{"formula": "Hf3Ta2S6Se4", "sg": "P3m1, #156", "case": "biaxially strained by +2.4% in the (0001) plane, cell otherwise fixed", "xc": "LDA", "density of states within about 0.4 eV of the Fermi level [states/eV per atom]": 0.291}
{"formula": "NaCl-type SnP", "xc": "PBE", "volume [Å³ per atom]": 22}
{"formula": "Sn2SbI", "sg": "P3m1", "xc": "PET-OMat-S (machine-learned potential)", "lowest optical phonon at the zone centre (negative if imaginary) [cm⁻¹]": 46.26}
{"formula": "ordered Sn0.5Ge0.5O2", "sg": "I-4m2, #119", "case": "under uniaxial strain of +2.4% in the [001] direction, other dimensions fixed", "xc": "PBE+D3(BJ)", "lowest optical phonon at the zone centre (negative if imaginary) [cm⁻¹]": 129.2}
{"formula": "ordered Sb1.5P0.5As2Ga", "sg": "R3m, #160", "xc": "PBE+D3(BJ)", "remark": "doubtful: the cells may differ in a second way, such as a distortion that only some of them made, so their differences needn't come from the stated change", "calculated band gap [eV]": 0.0}
{"formula": "Mg3GaAlO6", "sg": "R3m, #160", "case": "under uniaxial strain of +1.5% in the [0001] direction, other dimensions fixed", "xc": "PBE", "remark": "doubtful", "hole mass (harmonic mean over directions) [m_e]": 2.835}
{"formula": "Pt5Co4Pd", "sg": "P4/m, #83", "xc": "PBE", "magnetic moment [μB per atom]": 1.0}
{"formula": "ordered W0.5Mo0.5Te2", "case": "isolated sheet, biaxial in-plane strain ε = +0.8%", "xc": "Stillinger-Weber (force field)", "energy relative to the unstrained cell [meV/atom]": 1.514, "mean in-plane stress, positive in tension [N/m]": 0.812}
{"formula": "ordered V3Ge0.5Si0.5", "sg": "Pm-3, #200", "case": "-0.5% uniaxial deformation along [001]", "xc": "PBE", "density [g/cm³]": 6.376, "mean distance to the nearest neighbour [Å]": 2.386, "shortest distance from V to its first shell of neighbours [Å]": 2.292, "longest distance from V to its first shell of neighbours [Å]": 2.903, "mean transverse strain [%]": 0.171}
{"formula": "RuCoNiSi6", "sg": "P3m1, #156", "case": "biaxial ε∥ = +1.5%, (10-10) plane", "xc": "PBEsol", "volume [Å³ per atom]": 14}
{"formula": "Hf2ZrAl", "sg": "Pmm2, #25", "case": "biaxially strained by +1.6% in the (010) plane, cell otherwise fixed", "xc": "PBEsol", "calculated band gap [eV]": 0.0}
{"formula": "InAuB2C2", "sg": "P-3m1, #164", "case": "with the lattice vectors of InHgB2C2", "xc": "PBE", "density of states within about 0.2 eV of the Fermi level [states/eV per atom]": 0.369}
{"formula": "RuFe", "sg": "R-3m", "xc": "PBEsol", "remark": "not the ground state", "magnetic moment [μB per atom]": 0.7}
{"formula": "Pb3CdTe4", "sg": "Imma, #74", "case": "biaxial ε∥ = -0.8%, (100) plane", "xc": "PET-OMAD-S (machine-learned potential)", "energy relative to the unstrained cell [meV/atom]": 1.563, "mean in-plane stress, positive in tension [GPa]": -1.009}
{"formula": "Al2Ge4O11", "sg": "P-1, #2", "case": "under uniaxial strain of +1% in the [010] direction, other dimensions fixed", "xc": "r2SCAN+D3(BJ)", "hole mass (harmonic mean over directions) [m_e]": 3.340, "energy relative to the unstrained cell [meV/atom]": 0.414, "uniaxial stress, positive in tension [GPa]": 1.432}
{"formula": "Th3Al2", "sg": "P4/mbm, #127", "xc": "r2SCAN+SOC", "density of states within about 0.2 eV of the Fermi level [states/eV per atom]": 1.123}
{"formula": "CdI2-type HfS2", "case": "under uniaxial strain of +2% in the [1-100] direction, other dimensions fixed", "xc": "LDA", "remark": "doubtful", "electron effective mass [electron masses]": 0.54}
{"formula": "ordered In0.5Ga0.5P", "sg": "Cm, #8", "case": "under uniaxial strain of +1.5% in the [100] direction, other dimensions fixed", "measured": "In0.5Ga0.5P (alloy, F-43m): electron mass 0.092 m_e (film, optically detected cyclotron resonance)", "xc": "PBEsol", "electron effective mass [electron masses]": 0.07}
{"formula": "CdCl2-type NiI2", "sg": "R-3m, #166", "xc": "LDA", "remark": "not the ground state", "magnetic moment [μB per atom]": 0.4}
{"formula": "monoclinic GaAlO3", "case": "biaxial ε∥ = -2%, (001) plane", "xc": "PBEsol", "volume [Å³ per atom]": 10}
{"formula": "ordered Ga0.5Al0.5As", "sg": "P3m1, #156", "xc": "GFN1-xTB (tight binding)", "bulk modulus [GPa]": 61}
{"formula": "cubic fluorite SnO2", "xc": "PBEsol", "remark": "doubtful", "density of states within about 0.2 eV of the Fermi level [states/eV per atom]": 0.014}
{"formula": "Zn7S4Se3", "sg": "R3m, #160", "xc": "mBJ", "calculated band gap [eV]": 2.9}
{"formula": "Ta2TiCN2", "sg": "Amm2, #38", "xc": "PET-MAD-S 1.6 (machine-learned potential)", "volume [Å³ per atom]": 11}